Computed values

formula & symmetry & system & method & remark & result & measured \\
\hline
TiWMoAl & F-43m & - & r2SCAN & - & K$_{0}$ 203 GPa & - \\
WC-type NbN & P-6m2 & +2% biaxial strain in the (11-20) plane, other dimensions held & PBEsol & - & density of states within about 0.2 eV of the Fermi energy 0.107 states/eV per atom; strain energy 21.63 meV per atom; mean in-plane stress σ$_{∥}$ (positive = tensile) 15.56 GPa & - \\
InAuCuSn & P3m1 & - & PBEsol & - & density of states within about 0.2 eV of the Fermi energy 0.327 states/eV per atom; average Fermi velocity 10.66 10⁵ m/s; polarization-averaged intraband plasma energy 7.318 eV; intraband plasma frequency ω$_{p}$ (E ∥ ab) 7.772 eV; Drude plasma frequency for light polarized along c 6.313 eV; mean ρ$_{0}$ × λ over crystal directions 10.55 10⁻¹⁶ Ω m² & - \\
sodium bismuth disulfide & R$\bar{3}$m & - & PET-OMAD-S (machine-learned potential) & - & shear modulus (VRH average) 25.89 GPa; Young's modulus (Voigt–Reuss–Hill average) 64.39 GPa; C11 84.24 GPa; C12 26.03 GPa; C13 25.05 GPa; C33 60.64 GPa & - \\
galena (lead monosulfide) & Fm$\bar{3}$m & at 3 gigapascals & LAK & - & cell volume per atom 26.7 Å3/atom & PbS (Fm-3m) at ambient pressure: volume 25.86 Å³/atom (120 K, diffraction) \\
bcc zirconium & - & - & PBEsol & - & a 3.521 angstrom; ρ$_{calc}$ 6.943 g cm⁻³; mean NN distance 3.049 angstrom; mean Zr–neighbor distance (8 nearest neighbors) 3.049 angstrom & a = 3.609 Å (β, cI2), density 6.45 g/cm³ (β, high-temperature phase, first solid formed on freezing) \\
AlBNAs & R3m & - & mBJ & - & direction-averaged hole mass m$_{h}$ (harmonic mean) 0.326 m_0 & - \\
BeZnS2 & P3m1 & -1% uniaxial strain along [0001] & PBEsol & - & a 3.602 angstrom; c 5.895 angstrom; ρ$_{calc}$ 3.472 g cm⁻³; mean NN distance 2.149 angstrom; smallest first-neighbour distance of zinc 2.266 angstrom; maximum first-shell bond length around zinc 2.290 angstrom & - \\
CsNa3Cl4 & Pm-3m & - & LDA & - & K$_{0}$ 24 GPa & - \\
ordered Nb$_{0.5}$Ta$_{0.5}$W & Cmm2 & - & PBEsol & - & intrinsic resistivity at 300 K 7.7 μΩ-cm & - \\
zinc-blende AlAs & F-43m & - & AM05 & - & direction-averaged hole mass m$_{h}$ (harmonic mean) 0.228 m_0 & - \\
Al2BP3 & P3m1 & - & HSE06 & - & calculated band gap 1.66 eV & - \\
ordered In$_{0.25}$Al$_{0.75}$P & P$\bar{4}$m2 & constrained to the InGa$_{3}$P$_{4}$ lattice & rSCAN & - & direction-averaged hole mass m$_{h}$ (harmonic mean) 0.339 m_0 & - \\
Au2PdSn & P-6m2 & - & MACE-MPA-0 (machine-learned potential) & doubtful: the cell is unstable against strain in DFT & C11 66.12 GPa; C12 91.81 GPa; C13 71.82 GPa; C33 122.9 GPa; C44 23.47 GPa & - \\
B2 ZrRu & Pm$\bar{3}$m & - & PBE & - & density of states within about 0.2 eV of the Fermi energy 0.317 states/eV per atom; average Fermi velocity 6.596 10⁵ m/s; shear modulus (VRH average) 79.59 GPa; Young's modulus (Voigt–Reuss–Hill average) 208.9 GPa; C11 334.6 GPa; C12 111.6 GPa & - \\
2H-SiC & P63mc & +1.5% biaxial strain in the (0001) plane & PBEsol & - & isotropic aggregate V$_{S}$ 7.577 km s⁻¹; θ$_{D}$^el 1127 K & unstrained SiC (phase not stated): transverse speed of sound 7485 m/s (ceramic), Debye temperature 1200 K (298 K) \\